{"formula": "trigonal Ir2Pd2GeSi", "sg": "P3m1", "case": "(11-20) facet, t_film = 4.1 Å", "xc": "GGA-PBE", "calculated bandgap energy [eV]": 0.00}
{"formula": "B1 barium sulfide", "case": "(110) facet, t_film = 15.7 Å", "xc": "GGA-PBEsol", "surface energy σ [J/m^2]": 0.72}
{"formula": "Ag2GeS3", "sg": "Cmc21", "case": "(100) surface, 5.8 Å film", "xc": "LAK", "ionization energy [eV]": 5.90}
{"formula": "trigonal WMoS3Te", "sg": "P3m1", "case": "arsenic at the sulfur position (site 2 of 3), 1-in-12 replacement", "xc": "PET-OMAD-S (machine-learned potential)", "remark": "doubtful: it includes the strain energy of another functional's geometry", "energy of substitution [eV]": 1.31}
{"formula": "spinel ZnGa2O4", "sg": "Fd-3m", "case": "neutral O vacancy, 28-atom cell, from the pure elements", "xc": "GGA-PBEsol", "formation energy E_f [eV]": 4.98}
{"formula": "tetragonal lithium metaborate", "case": "(110) facet, t_film = 8.9 Å", "xc": "GGA-PBE", "mean nearest-neighbour (NN) spacing [angstrom]": 1.562, "height difference between the highest and lowest nuclei in the film [angstrom]": 7.989, "minimum interatomic distance [angstrom]": 1.324}
{"formula": "monoclinic W2MoS4Se2", "sg": "Cm", "xc": "PBE+D3(BJ)", "lattice parameter a [angstrom]": 12.43, "b-axis length [angstrom]": 3.197, "lattice constant c [angstrom]": 9.626, "density [g/cc]": 7.633, "mean nearest-neighbour (NN) spacing [angstrom]": 2.429, "β angle of the conventional unit cell [°]": 121.5}
{"formula": "monoclinic Cd2SbPS6", "sg": "Cm", "xc": "PET-MAD-S 1.6+D3(BJ) (machine-learned potential)", "lowest optical phonon frequency at Γ (imaginary shown as negative) [cm⁻¹]": 39.10}
{"formula": "Mo4SSe7", "sg": "P3m1", "case": "neutral Se-on-Mo antisite (site 1 of 4), 36-atom cell", "xc": "r²SCAN+D3(BJ)", "mean outward displacement of first-shell atoms from the defect site [angstrom]": 0.160, "maximum host-atom displacement [angstrom]": 0.202}
{"formula": "FeB-type hafnium monosilicide", "case": "(001) facet, t_film = 13.1 Å", "xc": "GGA-PBE", "average DOS within approximately ±0.2 eV of the Fermi level [states/eV per atom]": 0.605}
{"formula": "rhombohedral La2TeI2", "sg": "R-3m", "case": "atomically thin sheet, 2 layers thick", "xc": "vdW-DF-cx", "work function φ [eV]": 3.84}
{"formula": "zinc-blende magnesium selenide", "sg": "F-43m", "experimental value": "MgSe (phase not stated): refractive index = 2.44 (at 589 nm); MgSe (rock salt, Fm-3m): electronic permittivity = 5.9", "xc": "GGA-PBEsol", "mean electronic dielectric constant ε∞": 4.731, "directionally averaged long-wavelength refractive index": 2.175, "birefringence (ne − no)": 0.000}
{"formula": "rutile vanadium dioxide", "case": "(100) facet, t_film = 11.3 Å", "experimental value": "VO2 (P21/c): work function = 4.81 eV", "xc": "GGA-PBEsol", "work function φ [eV]": 5.77}
{"formula": "orthorhombic Li2GaAlO4", "sg": "C2221", "case": "silver at the lithium position (site 1 of 2), 1-in-8 replacement", "xc": "GGA-PBEsol", "calculated widest DOS gap near the Fermi level EF [eV]": 2.364, "calculated HOMO-LUMO energy gap ΔEHL [eV]": 2.364}
{"formula": "BaSr3F4I4", "sg": "I4mm", "xc": "GGA-PBE", "remark": "doubtful", "direction-averaged hole mass mh (harmonic mean) [m_e]": 0.998}
{"formula": "marcasite chromium diantimonide", "case": "(010) facet, t_film = 10.3 Å", "xc": "GGA-PBE", "remark": "not the ground state", "magnetization M [Bohr magnetons per atom]": 1.06}
{"formula": "orthorhombic CsCNS", "sg": "Pnma", "case": "(100) facet, t_film = 4.0 Å", "xc": "PBE0@PBE", "calculated minimum direct band gap [eV]": 5.969}
{"formula": "orthorhombic FeNiB2", "sg": "Pmn21", "case": "neutral iron vacancy, 32 atoms per supercell", "xc": "optB88-vdW", "average DOS within approximately ±0.4 eV of the Fermi level [states/eV per atom]": 0.433}
{"formula": "trigonal Zr3CN2", "sg": "P-3m1", "case": "neutral nitrogen vacancy, 24-atom supercell, referenced to the pure elements", "xc": "PET-OMat-S (machine-learned potential)", "formation energy E_f [eV]": 3.35}
{"formula": "orthorhombic HfTa2ZrSi4", "sg": "Pmm2", "case": "neutral hafnium antisite on the tantalum site (site 1 of 2), 32-atom supercell, referenced to the pure elements", "xc": "GGA-PBE", "remark": "doubtful: it includes the strain energy of another functional's geometry", "formation energy E_f [eV]": -0.34}
{"formula": "orthorhombic SnGe2C3", "sg": "Imm2", "case": "(010) facet, 10.0 Å layer with hydrogen surface passivation", "xc": "GGA-PBEsol", "slab thickness between the outermost non-H nuclei [angstrom]": 8.461, "closest contact distance among atoms other than hydrogen [angstrom]": 1.957}
{"formula": "Mn2GaSi", "sg": "Pmn21", "xc": "GGA-PBE", "remark": "doubtful", "average DOS within approximately ±0.2 eV of the Fermi level [states/eV per atom]": 0.760}
{"formula": "trigonal Ta2Nb2CN3", "sg": "P3m1", "case": "(11-20) facet, t_film = 4.5 Å", "xc": "r²SCAN", "remark": "doubtful: it includes the strain energy of another functional's geometry", "surface energy σ [J/m^2]": 3.16}
{"formula": "tetragonal LiZnPS4 (lithium zinc thiophosphate)", "sg": "I-4", "case": "(100) facet, t_film = 5.7 Å", "experimental value": "bulk LiZnPS4 (I-4): optical gap = 3.38 eV (at an unstated temperature)", "xc": "HSE06@PBE", "calculated bandgap energy [eV]": 3.88}
{"formula": "Hf3SiO8", "sg": "Cmmm", "xc": "r²SCAN", "calculated bandgap energy [eV]": 3.33}
{"formula": "trigonal TaNbWP3", "sg": "P3m1", "case": "vanadium at the tantalum position, 1-in-4 replacement", "xc": "SevenNet-0 (machine-learned potential)", "energy of substitution [eV]": 0.30}
{"formula": "cubic YSn3", "sg": "Pm-3m", "case": "(111) facet, t_film = 8.0 Å", "xc": "DFT-LDA", "work function φ [eV]": 4.15}
{"formula": "Sc2Ge2S5", "case": "Br substituting for S (next to 3 Sc) in a sheet, 1 in 20", "xc": "GGA-PBEsol", "lattice parameter a [angstrom]": 3.739, "thickness between the outermost atoms [angstrom]": 12.26, "avg. dopant–NN distance (3 neighbors) [angstrom]": 2.727, "relative change in area per atom [%]": 0.549}
{"formula": "orthorhombic Zr2Ti2VN5", "sg": "Imm2", "case": "(010) facet, t_film = 6.5 Å", "xc": "GGA-PBEsol", "mean nearest-neighbour (NN) spacing [angstrom]": 2.084, "height difference between the highest and lowest nuclei in the film [angstrom]": 4.527, "minimum interatomic distance [angstrom]": 1.915}
{"formula": "orthorhombic nickel germanide", "sg": "Pnma", "case": "(010) facet, t_film = 5.2 Å", "xc": "PET-OMat-S (machine-learned potential)", "surface energy σ [J/m^2]": 1.33}
{"formula": "W3MoSi8", "sg": "Immm", "xc": "PET-MAD-S 1.6 (machine-learned potential)", "Hill shear modulus [GPa]": 175.2, "Hill-averaged Young's modulus [GPa]": 406.9}
{"formula": "rhombohedral ordered KCl0.5I0.5", "sg": "R-3m", "case": "(11-20) facet, t_film = 4.5 Å", "xc": "WC", "calculated bandgap energy [eV]": 4.52}